Computed values

compound & space group & system & method & remark & result & measured \\
\hline
AlCuNi & Imma & - & EAM (force field) & doubtful: it relaxed to a cell whose proportions differ from the given one's by over 8% & bulk modulus 86 GPa & - \\
PtCo2Mn & P4/mmm & - & DFT-r2SCAN & - & volume 13 Å³/atom & - \\
TlMgAlCl6 & P312 & - & r²SCAN+SOC & - & energy of formation -1.8 eV/atom & - \\
CuGdOSe & P4/nmm & uniaxial [100] strain of +0.75% & PBEsol+SOC & - & largest spin moment on one atom 6.720 μB; largest orbital moment on one atom, in size 0.027 μB & - \\
ZnIrHfY & F-43m & - & DFT-PBEsol & - & energy of formation -0.5 eV/atom & - \\
ZrSe2 & R-3m & +0.75% biaxial strain in the (0001) plane & DFT (LDA) & - & volume 25 Å³/atom & - \\
RhYPO & P4/nmm & - & DFT-HSE06 & doubtful: it includes the strain energy of another functional's geometry & energy of formation -2.2 eV/atom & - \\
YLiO2 & P63/mmc & - & MS-PBEl & - & energy of formation -2.9 eV/atom & - \\
Pt3SSe2Te3 & P3m1 & - & rev-vdW-DF2 & - & lowest optical phonon at the zone centre (negative if imaginary) 20.77 cm⁻¹ & - \\
ZnAuSr & Imma & in the SrRhZn lattice & optB86b-vdW & - & density of states within about 0.2 eV of the Fermi level 0.563 states/eV per atom & - \\
CuCd2Ti6 & Fmmm & uniaxial [010] strain of +0.75% & DFT-PBEsol & - & density of states within about 0.2 eV of the Fermi level 0.839 states/eV per atom; energy relative to the unstrained cell 0.106 meV/atom; uniaxial stress, positive in tension 0.246 GPa & - \\
InSr2 & I4/mmm & - & DFT-PBEsol & - & resistivity times mean free path, ρλ (mean over directions) 18.45 10⁻¹⁶ Ω m²; resistivity times mean free path, ρλ (in the basal plane) 19.46 10⁻¹⁶ Ω m²; resistivity times mean free path, ρλ (along c) 16.72 10⁻¹⁶ Ω m²; Poisson's ratio (Hill average) 0.241; longitudinal speed of sound in a polycrystal 3.013 km/s; transverse speed of sound in a polycrystal 1.760 km/s & - \\
Ga4AlBN6 & R3 & - & AM05 & - & volume 10 Å³/atom & - \\
HfBaN2 & P4/nmm & - & DFT-HSE06 & - & calculated smallest direct gap 2.312 eV & smallest direct gap = 2.18 eV (298 K, diffuse reflectance) \\
PdPt6Mg & Fm-3m & - & EAM (force field) & - & lowest optical phonon at the zone centre (negative if imaginary) 59.33 cm⁻¹ & - \\
HfRu2TiO8 & Cmm2 & - & DFT (LDA) & - & energy of formation -2.4 eV/atom & - \\
AlCdB4 & P6/mmm & - & TM & - & volume 10 Å³/atom & - \\
In3Al3Sb2As4 & P3m1 & - & MACE-MPA-0 (machine-learned potential) & - & shear modulus (Hill average) 23.07 GPa; Young's modulus (Hill average) 60.55 GPa; elastic constant C11 90.83 GPa; elastic constant C12 37.88 GPa; elastic constant C13 32.16 GPa; elastic constant C33 97.62 GPa & - \\
Ga5In2P7 & R3m & - & DFT-PBEsol & - & volume 22 Å³/atom & - \\
Ti3C & R-3c & - & MACE-MPA-0 (machine-learned potential) & without LO-TO splitting & top optical phonon 528 cm-1 & - \\
Ag7Ir & Fm-3m & (001) in-plane biaxial strain of +3% & DFT-r2SCAN & without LO-TO splitting & top optical phonon 179 cm-1 & - \\
IrPbKH6 & P3m1 & - & PET-OMAD-S (machine-learned potential) & - & lowest optical phonon at the zone centre (negative if imaginary) 73.83 cm⁻¹ & - \\
W2Cu3Zn & P4/mmm & - & optB86b-vdW & - & density of states within about 0.2 eV of the Fermi level 0.514 states/eV per atom & - \\
AsSe2 & P21 & - & r²SCAN+D3(BJ) & - & highest zone-centre vibration of the computed cell 279.6 cm⁻¹ & - \\
Ti3Ge & Pm-3n & - & AM05 & - & density of states within about 0.2 eV of the Fermi level 1.539 states/eV per atom & - \\
Ba4SeS2Te & Pmmm & uniaxial [001] strain of +1.5% & MACE-MPA-0 (machine-learned potential) & - & energy relative to the unstrained cell 1.350 meV/atom; uniaxial stress, positive in tension 0.772 GPa & - \\
Li2MgSbS4 & I-42m & - & PET-OMat-S (machine-learned potential) & - & energy of formation -0.9 eV/atom & - \\
cinnabar-phase cadmium(II) telluride & - & uniaxial [1-100] strain of +1% & DFT-r2SCAN & - & volume 32 Å³/atom & unstrained CdTe (F-43m): volume = 34.01 Å³/atom (diffraction) \\
AlGa2In3N6 & Pmm2 & - & DFT-PBEsol & - & transverse speed of sound in a polycrystal 3.444 km/s; elastic Debye temperature 485.5 K & - \\
Sn3AsO4F3 & R3 & - & WC & - & calculated smallest direct gap 2.974 eV & - \\
Sr2Ca2Mg2AsP3 & Cm & - & PET-OMat-S+D3(BJ) (machine-learned potential) & - & volume 24 Å³/atom & - \\
SbSBr (antimony sulfide bromide) & C2/m & at p = 8 GPa & HSE06+D3 & - & calculated band gap 1.7 eV & SbSBr (Pnma) at ambient pressure: optical gap = 2.2 eV (approximate, light absorption) \\